DFT results

[PBEsol] ordered NiP0.5As0.5 (space group C2/m, #12), +0.8% (100) biaxial strain: longest Ni–X distance (X = first-shell neighbor) = 2.644 Å, lattice strain Δd/d_0 of the (100) planes = -0.682 %
[PET-OMat-S (machine-learned potential)] Cu3Ir (space group I4/mmm, #139): single-crystal elastic constant C44 = 89.92 GPa, isotropic Poisson ratio (VRH) = 0.369, aggregate compressional wave velocity V_P = 4.458 km/s, aggregate shear-wave velocity V_S = 2.034 km/s, θ_D from elastic constants = 293.0 K
[PBE] BiAgO2 (space group Pmc2_1, #26), +2% (001) biaxial strain: length of lattice vector a = 4.709 Å, cell parameter along the b axis = 6.084 Å, lattice constant c = 4.709 Å, theoretical density = 8.588 g/cc, mean nearest-neighbor separation = 2.264 Å, minimum first-shell distance around Ag = 2.368 Å
[HSE06@PBE] PdPtF8 (space group C2, #5), uniaxially strained by +1% along [100]: computed E_g^dir = 2.429 eV
[GFN1-xTB (tight binding)] GeSi3C4 (space group Pmm2), at 1 GPa: cell volume per atom = 12.0 Å³/atom
[r²SCAN] GaIn3Te2Se2 (space group F222, #22), [001] axis strained by +2%, remaining dimensions unchanged: mean nearest-neighbor separation = 2.893 Å, minimum first-shell distance around In = 2.626 Å, longest In–X distance (X = first-shell neighbor) = 3.592 Å
[PBEsol] SnZnS2 (space group R-3m, #166) (remark: doubtful): density of states within about 0.2 eV of the Fermi energy = 0.093 states/eV per atom
[PBE+D3(BJ)] 4H-ZnS (space group P63mc): cell volume per atom = 19.8 Å³/atom; vs experiment: volume = 19.81 Å³/atom (4-layer polytype, diffraction)
[PET-MAD-S 1.6+D3(BJ) (machine-learned potential)] PbSi4C5 (space group I-4m2, #119): single-crystal elastic constant C44 = 163.1 GPa, isotropic Poisson ratio (VRH) = 0.206, aggregate compressional wave velocity V_P = 8.333 km/s, aggregate shear-wave velocity V_S = 5.068 km/s, θ_D from elastic constants = 735.6 K
[LDA] NaLiPd6 (space group C2/m): density of states within about 0.2 eV of the Fermi energy = 1.168 states/eV per atom
[GFN1-xTB (tight binding)] AlGa3P3As (space group R3m, #160), -3% (11-20) biaxial strain: cell volume per atom = 21.5 Å³/atom
[WC] cubic ZrSrO3 (remark: doubtful): harmonic mean of the directional hole effective masses = 1.223 mₑ
[r²SCAN] Ti6CN5 (space group C2/m), +2.25% biaxial strain in the (100) plane: density of states within about 0.4 eV of the Fermi energy = 0.362 states/eV per atom, E_strain = 17.11 meV/atom, average in-plane stress (tensile positive) = 12.58 GPa
[HSE06@PBE] MoSSe, two-dimensional crystal, strained +1.5% along both in-plane axes: computed E_g^dir = 1.792 eV
[WC] VCl2 (space group C2/m, #12), -3% (001) biaxial strain: magnetic moment per atom = 0.00 μB per atom
[LDA] ordered W0.5Mo0.5S2, two-dimensional crystal, in-plane uniaxial ε = +1.5%, ⊥ shortest lattice translation: EA = 4.51 eV